Computed values

Experiment gives LiI (Fm-3m) a bulk modulus of 16.84 GPa (NaCl structure, Murnaghan fit to 45 kbar, piston displacement compression). We ran revPBE on LiI (Fm-3m) and found that its bulk elastic modulus is 17 GPa.
Measurements on RuP2 (Pnnm) find a volume of 14.42 Å³/atom (diffraction). We ran r²SCAN on marcasite-type ruthenium diphosphide and found that its atomic volume is 15 Å3/atom.
Experiment gives LaOBr (P4/nmm) a = 4.145, c = 7.359 Å (PbFCl type). When lanthanum oxybromide (P4/nmm) is calculated with r²SCAN, the a is 4.156 Å and the length of lattice vector c is 7.600 Å.
When C12A7 (I-4) is calculated with DFT-LDA, the a is 11.860 Å and the length of lattice vector c is 11.759 Å.
In experiments on AgI (P63mc), the shear modulus is 4.4 GPa (β), the Young's modulus is 12 GPa (β), the Poisson's ratio is 0.4 (β), the C11 is 29.3 GPa (β, single crystal, 298 K, constant electric field), the C12 is 21.3 GPa (β, single crystal, 298 K, constant electric field) and the C13 is 19.6 GPa (β, single crystal, 298 K, constant electric field). We ran rev-vdW-DF2 on beta-silver iodide and found that its isotropic shear modulus is 4.42 GPa, its isotropic modulus of elasticity E is 12.6 GPa, its isotropic transverse contraction ratio is 0.429, its elastic constant C11 is 35.5 GPa, its elastic constant C12 is 28.0 GPa and its elastic constant C13 is 24.8 GPa.
When trippkeite (copper(II) metaarsenite) is calculated with r²SCAN+rVV10, the bulk elastic modulus is 44 GPa.
We ran G0W0 from r²SCAN, plus r²SCAN's shift by spin-orbit coupling on defect chalcopyrite ZnGa2S4 (I-4) (on the r2SCAN structure) and found that its calculated band gap E_g is 4.0 eV.
In the lab, ScNi (Pm-3m) shows a volume of 15.94 Å³/atom (diffraction). When ScNi (Pm-3m) is calculated with PET-OMATPES (a learned potential that was trained on r²SCAN), at its own relaxed structure and not DFT's, the atomic volume is 16 Å3/atom.
As measured, Fe3Si (Fm-3m) has a volume of 11.34 Å³/atom (diffraction). When triiron silicide (Fm-3m) is calculated with r²SCAN, the atomic volume is 11 Å3/atom.
When Ti4Ni2O (Fd-3m) is measured, a = 11.3 Å (E9_3). We ran PBE0 on Ti4Ni2O (Fd-3m) and found that its a is 11.278 Å.
As measured, Tl3AsS4 (Pnma) has a = 8.894, b = 10.855, c = 9.079 Å (diffraction, on the paper's own axes). We ran r²SCAN on Tl3AsS4 fangite and found that its a is 9.053 Å, its b lattice parameter is 10.973 Å and its length of lattice vector c is 9.205 Å.
In experiments on SrCl2 (Fm-3m), the formation enthalpy is -828.9 kJ/mol (cubic, 298 K). When cubic strontium chloride (at the r2SCAN+rVV10 geometry) is calculated with RPA, the formation energy per atom is -2.9 eV per atom.
We ran r²SCAN on Nd3Ga3Ge2O10S3 (P-62c) and found that its atomic volume is 15 Å3/atom.
As measured, BiMnO3 (C2/c) has a saturation moment per atom of 0.72 μB (monoclinic distorted perovskite, ceramic, 5 K, magnetometry). When BiMnO3 (C2/c) is calculated with r²SCAN+U, the magnetic moment is 0.8 μB/atom.
In experiments on TiO2 (P42/mnm), the formation enthalpy is -943.9 kJ/mol (298 K, CODATA review of thermochemical data). We ran rVV10 on rutile titanium dioxide (P4_2/mnm) and found that its formation energy per atom is -3.2 eV per atom.
Experiment gives Ba2InSbSe5 (Cmc21) a = 4.305, b = 18.968, c = 13.034 Å (153 K, diffraction, on the paper's own axes). When Ba2InSbSe5 (Cmc2_1) is calculated with vdW-DF3-opt2, the a is 4.313 Å, the b lattice parameter is 18.992 Å and the length of lattice vector c is 13.084 Å.
We ran GGA-PBE on skutterudite CeOs4P12 and found that its isotropic shear modulus is 120 GPa, its isotropic modulus of elasticity E is 293 GPa, its isotropic transverse contraction ratio is 0.223, its elastic constant C11 is 340 GPa, its elastic constant C12 is 93.7 GPa and its elastic constant C13 is 93.7 GPa.
Measurements on NiB (Cmcm) find a volume of 8.02 Å³/atom (diffraction). We ran revPBE on NiB (Cmcm) and found that its atomic volume is 8 Å3/atom.
In experiments on Mn3Ge (D0_22, I4/mmm), the saturation moment per atom is 0.23 μB (298 K, composition Mn3.4Ge). When hexagonal Mn3Ge (P6_3/mmc) is calculated with r²SCAN+rVV10, the magnetic moment is 0.6 μB/atom.
In the lab, VOCl (Pmmn) shows an ordered moment of 1.48 μB (orthorhombic, for V, 4 K). When vanadium(III) oxychloride (Pmmn) is calculated with r²SCAN+rVV10, the V spin magnetic moment m_s is 1.48 Bohr magnetons.
Measurements on GdPt (Pnma) find a volume of 22.25 Å³/atom (diffraction). When GdPt (Pnma) is calculated with GGA-PBEsol, the atomic volume is 22 Å3/atom.
Experimentally, Cu12Sb4S13 (I-43m) has a formation enthalpy of -929.8 kJ/mol (powder, 298 K, EMF with a Cu+ solid electrolyte). We ran r²SCAN on Cu12Sb4S13 (I-43m) and found that its formation energy per atom is -0.3 eV per atom.
Experimentally, Cs3Bi2I6Cl3 (P-3m1) has an optical gap of 2.07 eV. We ran B3LYP on Cs3Bi2I6Cl3 (P-3m1) (at the r2SCAN+rVV10 geometry) (remark: it relaxed far from the starting structure) and found that its calculated band gap E_g is 3.0 eV.
As measured, ZnTe (F-43m) has a band gap of 2.26 eV (bulk). We ran PBE0 on zinc telluride and found that its calculated band gap E_g is 2.8 eV.
We ran optB88-vdW on alpha-manganese orthosilicate and found that its elastic constant C33 is 237 GPa, its elastic constant C44 is 40.8 GPa and its elastic constant C66 is 30.0 GPa.
We ran r²SCAN+D3 on ZnSc2S4 (Fd-3m) and found that its atomic volume is 20 Å3/atom.
Measurements on Pb2Nb2O3(SeO3)4 (C2/c) find a volume of 15.45 Å³/atom (293 K, diffraction). We ran r²SCAN+rVV10 on Pb2Nb2O3(SeO3)4 (C2/c) and found that its atomic volume is 15 Å3/atom.
When ZrSnS3 (Pnma) is calculated with vdW-DF3-opt2, the formation energy per atom is -1.2 eV per atom.
When AgInTe2 (I-42d) is measured, the smallest direct gap is 1.12 eV (300 K, absorption). We ran r²SCANh on silver indium telluride (I-42d) and found that its calculated minimum direct band gap is 1.07 eV.
We ran HSEsol on CeRu2Si2 (I4/mmm) (remark: in its own antiferromagnetic order) and found that its magnetic moment is 0.0 μB/atom.
Experiment gives Mn2Sb (P4/nmm) a volume of 18.17 Å³/atom (diffraction). When Cu2Sb-type dimanganese antimonide is calculated with r²SCANh, the atomic volume is 20 Å3/atom.
In the lab, K2SiO3 (phase not stated) shows a formation enthalpy of -1548.1 kJ/mol, or -2.6741 eV/atom (single crystal, 298.15 K, HF solution calorimetry). We ran r²SCAN+rVV10 on potassium metasilicate (P2_1/c) and found that its formation energy per atom is -2.6 eV per atom.